Task: estimate the rev-vdW-DF2 result for TiMoTe4 (#12).
Answer: volume 26.2 Å³ per atom

Q: What does DFT (PBEsol) give for BaSr2Nb3O9 (#164)?
A: The volume is 13.2 Å³ per atom.

Q: What does DFT (PBEsol) give for CrVO4-type indium(III) phosphate?
A: The volume is 12.2 Å³ per atom.
In the lab, it shows a volume of 11.75 Å³/atom (diffraction).

Task: estimate the DFT-LDA result for Cu6AlSn (#25).
Answer: volume 12.4 Å³ per atom

Task: estimate the DFT (r2SCAN) result for lithium fluoride.
Answer: volume 7.9 Å³ per atom
In the lab, LiF (Fm-3m) shows a volume of 8.17 Å³/atom (diffraction).

Q: What does MACE-MPA-0 (machine-learned potential) give for BC8 germanium?
A: The volume is 21.7 Å³ per atom.
In the lab, Ge (Fd-3m) shows a volume of 22.63 Å³/atom (298 K, diffraction).

Q: What does PET-OMAD-S (machine-learned potential) give for ordered Hg0.5Zn0.5Se0.5Te0.5 (#156)?
A: The volume is 28.3 Å³ per atom.

Task: estimate the DFT (PBE) result for HfTi (C2/m).
Answer: volume 20.0 Å³ per atom

Task: estimate the DFT (PBEsol) result for ThAl3 (#194).
Answer: volume 20.8 Å³ per atom

Task: estimate the WC result for Mg3SbAsP4 (#215).
Answer: volume 24.2 Å³ per atom

Task: estimate the DFT (PBEsol) result for rock-salt zinc(II) oxide.
Answer: volume 9.7 Å³ per atom
Experimentally, ZnO (P63mc) has a volume of 11.90 Å³/atom (293 K, diffraction).

Q: What does DFT-LDA give for ordered Sc0.6Ga0.4N (#12)?
A: The volume is 10.3 Å³ per atom.